At the PBE+D3(BJ) level, Ge<sub>2</sub>CO<sub>2</sub> (#119) (biaxial ε<sub>∥</sub> = -3%, (001) plane) shows a computed band gap of 1.59 eV.

According to LAK, α-Al2O3 (R-3c) (-3.6% biaxial strain in the (0001) plane, other dimensions held) has a computed band gap of 8.10 eV. In the lab, unstrained Al2O3 (α (sapphire), R-3c) shows a band gap of 8.8 eV.

At the GLLB-SC level, Ti<sub>2</sub>InRbO<sub>6</sub> (#121) (pressurized to 4 GPa) shows a computed band gap of 3.73 eV.

At the RPBE+SOC level, ReMoS<sub>6</sub> (#83) (pressurized to 6 GPa) shows a computed band gap of 0.00 eV.

According to PBE, diindium trioxide (#62) (remark: doubtful: the gap is so narrow that the bands may be crossed or inverted) has a computed band gap of 0.11 eV. In experiments on In2O3 (bixbyite, Ia-3), the band gap is 2.93 eV.

At the HSE06@PBE level, NbBiPb<sub>2</sub>O<sub>6</sub> (#25) shows a computed band gap of 2.40 eV.

According to r2SCAN, AgZn (Pm-3m) (on the lattice of AgCd) has a computed band gap of 0.00 eV. Experimentally, unstrained AgZn (phase not stated) has a band gap of 0 eV (metallic, no gap).

At the HSE06 level, an ultrathin sheet of NbCrSe<sub>4</sub> (under an in-plane biaxial strain of -1.2%) shows a computed band gap of 0.00 eV.

According to HSE06@PBE, trigonal Zn₃SSeTe (P3m1) has a computed band gap of 1.12 eV.

According to PBEsol, Al<sub>2</sub>PAs (#160) (biaxial ε<sub>∥</sub> = +1.2%, (0001) plane) has a computed band gap of 1.32 eV.

At the r2SCAN level, MnVO2S2 (Pm) shows a computed band gap of 0.00 eV.

According to PBEsol, As<sub>2</sub>FeGaO<sub>6</sub> (#146) has a computed band gap of 0.45 eV.

At the GW (G0W0 from PBE) level, CuLiClBr (#156) shows a computed band gap of 2.60 eV.

At the r2SCAN level, alpha-quartz silicon(IV) oxide (#154) shows a computed band gap of 6.55 eV. In the lab, SiO2 (P3221) shows a band gap of 9.0 eV (quartz, approximate).

At the SCAN level, Pt<sub>4</sub>S<sub>3</sub>Se<sub>5</sub> (#156) (P3m1 ordered phase, 12% dissimilar pairs) shows a computed band gap of 0.24 eV.

According to HSE06@PBE, cadmoselite (cadmium(II) selenide) has a computed band gap of 1.30 eV. When it is measured, the band gap is 1.74 eV (α, 298 K).

According to HSE06@PBE, Sn3Hf3N8 (Imm2) (on the lattice of Sn3Ge3N8) has a computed band gap of 3.13 eV.

At the PBE level, TaAgRb<sub>2</sub>S<sub>4</sub> (#70) shows a computed band gap of 2.54 eV.

According to PBE, strontium gallium tantalate (#87) (-2% [001] uniaxial strain) has a computed band gap of 4.13 eV.

At the r2SCAN level, Al<sub>4</sub>P<sub>2</sub>AsSb (#8) (using the Ga<sub>4</sub>P<sub>2</sub>AsSb cell parameters) shows a computed band gap of 1.11 eV.

According to GW (G0W0 from PBE), GaInS<sub>2</sub> (#187) has a computed band gap of 1.83 eV.

At the PBE level, Ti<sub>2</sub>ZrHfO<sub>8</sub> (#82) (+1.5% (001) biaxial strain, out-of-plane dimension fixed) shows a computed band gap of 3.05 eV.

At the LDA level, SnSb<sub>2</sub>O<sub>6</sub> (#146) (R3 ordered phase, 50% dissimilar pairs) shows a computed band gap of 1.30 eV.

According to PBE, Ni<sub>2</sub>PdCo<sub>2</sub> (#166) (pressurized to 5 GPa) has a computed band gap of 0.00 eV.

At the HSE06 level, CdI2-type hafnium(IV) sulfide (under +1.12% shear between [1-100] and [11-20]) shows a computed band gap of 1.63 eV. As measured, HfS2 (P-3m1) has a band gap of 1.96 eV (n-type).

At the SCAN level, Ti<sub>3</sub>Hf<sub>2</sub>N<sub>5</sub> (#12) (biaxial ε<sub>∥</sub> = +2%, (001) plane) shows a computed band gap of 0.00 eV.

At the HSE06 level, an ultrathin sheet of PbSTe (using the SnSTe cell parameters) shows a computed band gap of 0.00 eV.

According to RPBE, BaTaO3 (Pm-3m) has a computed band gap of 0.00 eV.

At the PW91 level, AlH3 (R-3c) (-0.8% biaxial strain in the (0001) plane) shows a computed band gap of 2.23 eV. Experiment gives unstrained AlH3 (R-3c) an optical gap of 3.72 eV (powder, UV-vis diffuse reflectance absorption edge).

At the r2SCAN level, AlB3N4 (P-6m2) shows a computed band gap of 3.52 eV.

At the PBE+D3(BJ) level, In3NPAs (P3m1) (-0.75% uniaxial strain along [0001]) shows a computed band gap of 0.00 eV.

At the PBE level, Sn<sub>3</sub>In<sub>2</sub>Au<sub>3</sub> (#6) (biaxial ε<sub>∥</sub> = -3.6%, (010) plane) shows a computed band gap of 0.00 eV.